Computed values

formula; space group; system; expt.; method; remark; result
Ge2Si; P-3m1; P substituting for Si (next to 3 Ge and 1 Si), 1 in 12; -; r2SCAN; -; "calculated widest gap near the Fermi level 0.288 eV; calculated gap between filled and empty levels 0.000 eV"
Cu2InGaO4; Imm2; S substituting for O (site 4 of 4), 1 in 16; -; r2SCAN; -; "lattice constant a 3.157 Å; lattice constant b 23.25 Å; lattice constant c 5.523 Å; mean distance from the doped site to its 4 nearest neighbours 2.282 Å; change in volume per atom 3.338 %"
wurtzite-derived Mg₂PN₃; -; Se substituting for N (Se_{N}) (next to 2 P), 1 out of 18; -; PBEsol; -; "net spin moment of the cell 1 μB; largest spin moment on one atom 0.081 μB"
ordered CdSe₀.₂₅Te₀.₇₅; Pm, no. 6; neutral Cd on the Te site (Cd_{Te}) (site 4 of 6), 32-atom supercell, referenced to the pure elements; -; PBEsol; -; formation energy 2.6 eV
Ba₅Ge₂Bi; Fmmm, no. 69; -; -; PBEsol; -; density of states within about 0.4 eV of the Fermi level 0.562 states/eV per atom
Ti4AlSb; C2/m; -; -; MACE-MPA-0 (machine-learned potential); -; formation energy -0.3 eV per atom
hexagonal Ni₃In; -; (0001) face, film 8.3 angstroms in thickness; -; MACE-MPA-0 (machine-learned potential); -; surface energy 1.5 J/m²
GdAl₂Si₂; P3̄m1, no. 164; -; volume = 20.26 Å³/atom (diffraction); PBEsol; -; volume 20 Å³ per atom
Ca₃Al₂O₆; I4/mmm, no. 139; -; -; rigid-ion Morse (force field); without LO-TO splitting; highest zone-center phonon frequency 786 cm⁻¹
HfTi2Te6; -; Bi substituting for Ti in a sheet, 1 in 8; -; r2SCAN; -; "lattice constant a 6.798 Å; height between the outermost atoms 3.555 Å; mean distance from the doped site to its 6 nearest neighbours 3.070 Å; change in area per atom 2.558 %"
hcp Ca; -; (0001) face, film 16.0 angstroms in thickness; -; r²SCAN+D4; doubtful: it includes the strain energy of another functional's geometry; surface energy 0.5 J/m²
YRhAl₄Ge₂; R3̄m, no. 166; (112̄0) face, film 6.1 angstroms in thickness; -; PBEsol; -; density of states within about 0.2 eV of the Fermi level 0.458 states/eV per atom
Hf₅Mn₄Ru; P4/mmm, no. 123; (110) face, film 6.7 angstroms in thickness; -; PBEsol; -; "density of states within about 0.2 eV of the Fermi level 1.139 states/eV per atom; spin polarisation near the Fermi level -49.18 %; largest spin moment on one atom 2.372 μB"
CsRb₂In₉; I4̄m2, no. 119; -; -; HSE06; doubtful; calculated band gap 0.4 eV
MnAu4Al2; I4/mmm; Cu substituting for Mn, 1 in 4; -; PBEsol+SOC; -; "density of states within about 0.4 eV of the Fermi level 0.404 states/eV per atom; net spin moment of the cell 3.31 μB; largest spin moment on one atom 3.452 μB; largest orbital moment on one atom, in size 0.017 μB"
SrMgHfZrSb₄; P1̄, no. 2; -; -; r2SCAN; -; mean distance from Sr to its 6 nearest neighbours 3.200 Å
WMo₂VSe₈; Pmm2, no. 25; neutral W on the Se site (W_{Se}) (next to 2 Mo and 1 V), 24 atoms/cell; -; optB88-vdW; -; density of states within about 0.4 eV of the Fermi level 0.102 states/eV per atom
TaAuAg; P4/nmm, no. 129; (110) face, film 8.1 angstroms in thickness; -; HSE06; -; work function 4.3 eV
MgPb₃Sn₂Te₆; P1̄, no. 2; neutral Te-site vacancy (V_{Te}) (next to 3 Pb and 3 Sn), 36-atom supercell, referenced to the pure elements; -; HSE06; doubtful: it includes the strain energy of another functional's geometry; formation energy 2.2 eV
ordered MgSe₀.₂₅Te₀.₇₅; R3m, no. 160; (112̄0) face, film 8.9 angstroms in thickness; -; PBEsol; -; surface energy 0.4 J/m²
Pt3SSe2Te3; Cm; neutral Se-on-Te antisite (site 1 of 3), 27-atom cell; -; MS2; -; density of states within about 0.4 eV of the Fermi level 0.279 states/eV per atom
ordered ZnSe₀.₂Te₀.₈; I4̄m2, no. 119; -; -; HSE06; -; calculated smallest direct gap 2.023 eV
TlCdAsBr6; P312; neutral Br interstitial, 27-atom cell, from the pure elements; -; MACE-MPA-0+D3(BJ) (machine-learned potential); -; formation energy -0.2 eV
WMo₂Al; P4₂/mmc, no. 131; neutral O interstitial (Oᵢ), 32 atoms/cell; -; r2SCAN; -; largest shift of a host atom 0.299 Å